Simulation summary

1. galena (PbS): PET-OMAD-S (machine-learned potential) G_Hill 25.23 GPa, VRH Young's modulus 65.37 GPa, elastic stiffness constant C11 136.2 GPa, elastic stiffness constant C12 11.69 GPa, elastic stiffness constant C44 12.34 GPa, VRH Poisson's ratio 0.295; vs measured: shear modulus 27.9 GPa (isotropic average of measured elastic constants), Young's modulus 70.2 GPa (rock salt, ultrasonic sound velocity), C11 126.1 GPa (rock salt, 300 K), C12 29.8 GPa (cubic), C44 24.8 GPa (cubic), Poisson's ratio 0.27 (polycrystal, PECS sintered)
2. In3AlN4 (R-3m, #166): GGA-PBEsol minimum optical phonon frequency ω_min at the Γ point (imaginary modes negative) 91.88 cm-1, mean κ_lat (T = 300 K) 5.992 W/m·K, κ_lat ⊥ c at 300 K 6.296 W/m·K, lattice thermal conductivity κL along c at 300 K 5.385 W/m·K, average lattice thermal conductivity of the isotopically pure crystal at 300 K 5.996 W/m·K
3. Fe3Ag (Pm-3m, #221): MACE-MPA-0 (machine-learned potential) K0 154 GPa
4. Pb2SnSe2Te (I4/mmm, #139): GGA-PBEsol atomic volume 29.3 Å3/atom
5. Ba2InVO6 (Fm-3m): GGA-PBEsol enthalpy of formation -2.56 eV/atom
6. wurtzite AlN (P63mc), +4.5% biaxial strain in the (0001) plane, other dimensions held: GGA-PBEsol theoretical Eg (direct) 3.141 eV; vs measured: unstrained AlN (wurtzite, P63mc): band gap 6.0 eV (300 K)
7. fcc Ir (Fm-3m, #225), 4 GPa: r²SCAN near-Fermi-level density of states (DOS, window half-width ≈ 0.2 eV) 0.879 states/eV per atom, average Fermi velocity 8.183 10⁵ m/s
8. bct Sn (I4/mmm): GGA-PBEsol near-Fermi-level density of states (DOS, window half-width ≈ 0.4 eV) 0.523 states/eV per atom, elastic stiffness constant C11 67.75 GPa, elastic stiffness constant C12 52.42 GPa, elastic stiffness constant C13 55.97 GPa, elastic stiffness constant C33 44.79 GPa, elastic stiffness constant C44 14.62 GPa